formula, space group, system, functional, remark, result, lab value
ZrAg₂KCsS₄, P2, (010) in-plane biaxial strain of -1.2%, mTASK, -, computed electronic band gap 3.46 eV, -
BaNiO3, P63mc, -, HSE06, -, computed smallest direct gap 3.214 eV, -
Ga₂Li₂S₃Se, C2, under +4.5% shear between [001] and [010], r2SCAN, -, static εr 7.6, -
Mo₂YSi₂C, P4/mmm, -, PBEsol, -, "frequency of the lowest Γ-point optical mode (negative values denote imaginary frequencies) 122.0 1/cm; ρab (phonon-limited, 300 K) 49.15 micro-ohm cm; phonon contribution to the c-axis resistivity at 300 K 54.52 micro-ohm cm; electron-phonon coupling parameter 0.829; electronic mean free path ℓ at 300 K 3.421 nm", -
orthorhombic AgCNS, Pnnm, (001) in-plane biaxial strain of -2%, TM, doubtful: it relaxed to a cell whose proportions differ from the given one's by over 8%, V/N 18.3 Å3/atom, unstrained AgCNS (Pnnm): volume 20.16 Å³/atom (diffraction)
CrP2, P-6m2, -, PET-OMat-S+D3(BJ) (machine-learned potential), -, B0 136 GPa, -
Mg3BN3, P4/mmm, -, PBEsol, -, B0 119 GPa, -
Ti₂Ru₂CN, Pm, -, r²SCAN+D3(BJ), -, density of states N(E) averaged over approximately EF ± 0.2 eV 0.612 states/eV per atom, -
Tl₃TeBr, C2/m, (100) in-plane biaxial strain of +1.5%, evGW@r²SCAN, -, computed smallest direct gap 1.393 eV, -
Al₃PAsSb, Cm, -, DD-RSH-CAM, -, computed electronic band gap 1.49 eV, -
Al₃Ru₄W, P4/mmm, -, r2SCAN, -, V/N 13.7 Å3/atom, -
Zn₂CdS₃, I4̄m2, "+2.25% equibiaxial strain in (001), other strain components zero", SCAN, -, electron effective mass m* 0.17 m_0, -
CdZnSSe, Cm, "+1% equibiaxial strain in (001), other strain components zero", HISS, -, computed smallest direct gap 2.499 eV, "Cd0.5Zn0.5S0.5Se0.5 (wurtzite, P63mc): band gap 2.45 eV (film, 300 K, optical transmission)"
cuprous hexafluorophosphate, Fm3̄m, -, optB88-vdW, -, polycrystalline shear modulus in the Voigt-Reuss-Hill approximation 7.35 GPa; Young's modulus E in the Hill approximation 20.85 GPa; C11 66.07 GPa; C12 31.04 GPa; C44 3.74 GPa, -
Sr2PbO4-type dicadmium stannate, -, (100) in-plane biaxial strain of +2.4%, r²SCAN+SOC, -, V/N 13.0 Å3/atom, unstrained Cd2SnO4 (Pbam): volume 12.51 Å³/atom (diffraction)
Au₂ReTi₃, P4/mmm, -, HISS, -, density of states N(E) averaged over approximately EF ± 0.2 eV 0.348 states/eV per atom; electron spin polarization in an energy window around EF -6.54 %; largest atomic spin magnetic moment 1.044 μB, -
Al₂GaIn₂P₅, I4̄m2, under +0.75% shear between [110] and [001], PBEsol, -, static εr 12.3, -
GaCo₄Lu, F4̄3m, -, r2SCAN, -, frequency of the lowest Γ-point optical mode (negative values denote imaginary frequencies) 111.9 1/cm, -
GaNiSb, R3̄m, -, PBEsol, without LO-TO splitting, highest-frequency Γ mode without LO–TO splitting 210 1/cm, -
TbSCl, P4/nmm, -, HSE06, -, net magnetization 2.00 μB per atom, -
Cd₂Si₂P₃As, C2, -, LDA, -, V/N 21.2 Å3/atom, -
MoPtNi2, I-4m2, -, PBEsol, -, density of states N(E) averaged over approximately EF ± 0.2 eV 0.782 states/eV per atom; Fermi-surface average of vF 3.035 10⁵ m/s; polycrystalline shear modulus in the Voigt-Reuss-Hill approximation 109.2 GPa; Young's modulus E in the Hill approximation 289.4 GPa; C11 350.1 GPa; C12 244.9 GPa, -
CGe13, I-4m2, -, r2SCAN, -, V/N 21.1 Å3/atom, -
FeBaSO, P2₁/m, -, HSEsol, -, computed electronic band gap 2.69 eV, -